crystal & symmetry & system & theory & result & expt. \\
\hline
orthorhombic B$_5$N$_2$P$_3$ & Imm2 & biaxial ε$_∥$ = +1%, (010) plane & PET-OMAD-S (machine-learned potential) & energy relative to the unstrained cell 3.176 meV/atom; mean in-plane stress, positive in tension 5.269 GPa & - \\
Y2Sc2InN5 & P1 & P1 order with 63% unlike pairs & MS2 & hole mass (harmonic mean over directions) 0.594 m_e & - \\
cubic RhFe & Pm$\bar{3}$m & constrained to the CoFe lattice & PBE & density of states within about 0.2 eV of the Fermi level 1.482 states/eV per atom; mean Fermi velocity 3.620 10⁵ m/s; spin polarisation near the Fermi level -29.20 %; largest spin moment on one atom 2.392 μB & unstrained RhFe (Pm-3m): ordered moment 3.3 μB (for Fe, in the antiferromagnetic phase, by neutron diffraction) \\
orthorhombic scandium niobate (ScNbO$_4$) & Cmmm & - & PBE & formation energy -3.2 eV per atom & - \\